Simulation summary

We ran DFT-r2SCAN on Na2ZrF6 (sodium hexafluorozirconate) (Fddd) and found that its volume per atom is 13.7 Å³ per atom. When Na2ZrF6 (P21/c) is measured, the volume is 13.34 Å³/atom (diffraction).
We ran DFT-r2SCAN on AgCsH2 (I-42d) and found that its volume per atom is 19.6 Å³ per atom.